Computed values

Formula & Symmetry & Case & Functional & Result & experiment \\
\hline
LuMg$_2$ & P6$_3$/mmc, #194 & - & WC & bulk modulus 39 GPa & - \\
AgAlCuPt & Pmmm, #47 & uniaxially strained by -0.8% along [010] & r²SCAN & density of states within about 0.2 eV of the Fermi level 0.344 states/eV per atom; mean Fermi velocity 7.746 10⁵ m/s; energy relative to the unstrained cell 0.207 meV/atom; uniaxial stress, positive in tension -0.272 GPa & - \\
Al$_5$InN$_6$ & P$\bar{3}$m1, #164 & applied [1$\bar{1}$00]–[0001] shear of +5.4% & GW (G0W0@PBEsol) & theoretical band gap 4.1 eV & - \\
CaAgO2 & Cmme & - & revPBE & density of states within about 0.4 eV of the Fermi level 0.214 states/eV per atom & - \\
B2 CuPd & - & - & PBE & density 10.30 g/cm³; mean distance to the nearest neighbour 2.611 Å; lattice constant a 3.015 Å; mean distance from the Cu site to its 8 nearest neighbours 2.611 Å & a = 2.988 Å \\
K3Br2I & P-6m2 & - & SevenNet-0 (machine-learned potential) & elastic constant C44 4.78 GPa; Poisson's ratio (Hill average) 0.252; longitudinal speed of sound in a polycrystal 2.401 km/s; transverse speed of sound in a polycrystal 1.382 km/s; elastic Debye temperature 131.6 K & - \\
tungsten diselenide (WSe$_2$) & - & 2D slab, both in-plane lattice constants changed by +2% & HSE06 & theoretical smallest direct gap 1.887 eV & - \\
tungsten triselenide (WSe$_3$) & P$\bar{4}$2$_1$m, #113 & (001) plane strained biaxially by -0.8% & PBE+D3(BJ) & lattice constant a 11.71 Å; lattice constant c 3.866 Å; density 5.276 g/cm³; mean distance to the nearest neighbour 2.309 Å; shortest distance from W to its first shell of neighbours 2.267 Å; longest distance from W to its first shell of neighbours 2.438 Å & - \\
CdMg$_2$Te$_5$Zn$_2$ & Imm2, #44 & (010) plane strained biaxially by +1.5% & PBEsol & volume 32 Å³ per atom & - \\
CoMnNiPd & Pmm2, #25 & +4.5% (001) biaxial strain, out-of-plane dimension fixed & PBEsol & density of states within about 0.2 eV of the Fermi level 0.838 states/eV per atom; mean Fermi velocity 2.861 10⁵ m/s; spin polarisation near the Fermi level -55.18 %; largest spin moment on one atom 3.523 μB; energy relative to the unstrained cell 59.98 meV/atom; mean in-plane stress, positive in tension 15.77 GPa & - \\
NbMo & Pm-3m & - & PET-OMat-S (machine-learned potential) & shear modulus (Hill average) 55.77 GPa; Young's modulus (Hill average) 153.8 GPa; energy relative to the P2/m structure -42.46 meV/atom; Poisson's ratio (Hill average) 0.379; longitudinal speed of sound in a polycrystal 5.551 km/s; transverse speed of sound in a polycrystal 2.454 km/s & - \\
Au$_2$Na & Fd$\bar{3}$m, #227 & 2.5 GPa & MACE-MPA-0 (machine-learned potential) & bulk modulus 71 GPa & - \\